DFT results

Within r2SCAN meta-GGA, ZrRhNiCu [Pmmm] (+4.5% uniaxial strain along [001], other dimensions held) is found to have a density of states within about 0.2 eV of the Fermi energy of 0.224 states/eV per atom, an avg. Fermi velocity vF of 3.570 10⁵ m/s, an elastic strain energy of 21.08 meV atom⁻¹ and a longitudinal stress in uniaxial tension (+) or compression (−) of 10.37 GPa.
Zr2As [I4/mmm] was studied in PBEsol+SOC, where its density of states within about 0.2 eV of the Fermi energy equals 0.620 states/eV per atom.
Within HSE06 hybrid DFT, HfNb2N [P4/nmm] (+1% biaxial strain in the (001) plane) (remark: doubtful: the average over energy may be far from the value at the Fermi level itself, and can even change the other way) is found to have a density of states within about 0.2 eV of the Fermi energy of 0.577 states/eV per atom.
BaCu3O4 [Cmmm] was studied in BEEF-vdW, where its density of states within about 0.2 eV of the Fermi energy equals 0.278 states/eV per atom, its degree of spin polarisation around EF equals 12.90 % and its largest local spin magnetic moment μ_spin equals 0.332 μB.
ZrAuGe2 [P4/mmm] was studied in HSE06 hybrid DFT (remark: doubtful: the k-mesh, or the interpolation on it, may be too coarse), where its density of states within about 0.2 eV of the Fermi energy equals 0.298 states/eV per atom.
tantalum metal (Ta) [Im-3m] (ε_[111] = -1.2%, uniaxial) was studied in MS-PBEl, where its density of states within about 0.2 eV of the Fermi energy equals 1.319 states/eV per atom, its avg. Fermi velocity vF equals 6.145 10⁵ m/s, its unscreened plasma energy averaged over polarisation directions equals 9.171 eV, its ab-plane unscreened plasma frequency equals 9.170 eV, its unscreened plasma frequency along c equals 9.173 eV and its ⟨ρλ⟩ (orientational average) equals 4.120 10⁻¹⁶ Ω m². Experiment gives unstrained Ta (Im-3m) a plasma energy of 6.2 eV and a plasma energy of 7.2 eV (295 K, Drude fit).
Within HSE03, FePt2Ni [P4/mmm] ((001) plane strained biaxially by -0.5%) is found to have a density of states within about 0.2 eV of the Fermi energy of 0.318 states/eV per atom, a degree of spin polarisation around EF of -43.28 %, a largest local spin magnetic moment μ_spin of 3.736 μB, an elastic strain energy of 0.680 meV atom⁻¹ and a mean in-plane stress (negative in compression) of -1.597 GPa.
In2GaNSb2 [P3m1] was studied in DFT-LDA, where its density of states within about 0.2 eV of the Fermi energy equals 0.226 states/eV per atom.
Within GGA-PBEsol, Hf2CSn MAX phase [P63/mmc] (under +6.75% shear between [1-100] and [0001]) is found to have a density of states within about 0.2 eV of the Fermi energy of 0.384 states/eV per atom, an elastic strain energy of 24.81 meV atom⁻¹ and a shearing stress (τ) of 6.643 GPa.
SrZn2GaSi [I4mm] (ε = +2.4% along [100], all other strain components zero) was studied in MS0, where its density of states within about 0.2 eV of the Fermi energy equals 0.248 states/eV per atom, its elastic strain energy equals 2.768 meV atom⁻¹ and its longitudinal stress in uniaxial tension (+) or compression (−) equals 2.447 GPa.
Within DFT-LDA, MgScTi [P4/nmm] is found to have a density of states within about 0.2 eV of the Fermi energy of 1.279 states/eV per atom.
Within MS-B86bl, Au2AgZn [P4/mmm] (under 3 GPa) (remark: doubtful: the cells may differ in a second way, such as a distortion that only some of them made, so their differences needn't come from the stated change) is found to have a density of states within about 0.2 eV of the Fermi energy of 0.271 states/eV per atom and an avg. Fermi velocity vF of 10.40 10⁵ m/s.
Within HISS, TaRuNiZn [F-43m] is found to have a density of states within about 0.2 eV of the Fermi energy of 0.543 states/eV per atom, an avg. Fermi velocity vF of 4.727 10⁵ m/s, an elastic constant C11 of 153.8 GPa, an elastic constant C12 of 276.4 GPa and an elastic constant C44 of 115.4 GPa.
Ta5V [Cmmm] was studied in HISS, where its density of states within about 0.2 eV of the Fermi energy equals 0.900 states/eV per atom.
Within r2SCAN meta-GGA, SrCdSi [I-4m2] is found to have a density of states within about 0.2 eV of the Fermi energy of 0.469 states/eV per atom, an unscreened plasma energy averaged over polarisation directions of 2.962 eV, an ab-plane unscreened plasma frequency of 3.338 eV, an unscreened plasma frequency along c of 2.007 eV, a ⟨ρλ⟩ (orientational average) of 25.88 10⁻¹⁶ Ω m² and a product of resistivity and electron mean free path in the ab plane of 20.25 10⁻¹⁶ Ω m².
Within r²SCAN+rVV10, Mg3GaN [Pm-3m] is found to have a density of states within about 0.2 eV of the Fermi energy of 0.283 states/eV per atom, an unscreened plasma energy averaged over polarisation directions of 5.029 eV and a ⟨ρλ⟩ (orientational average) of 15.03 10⁻¹⁶ Ω m².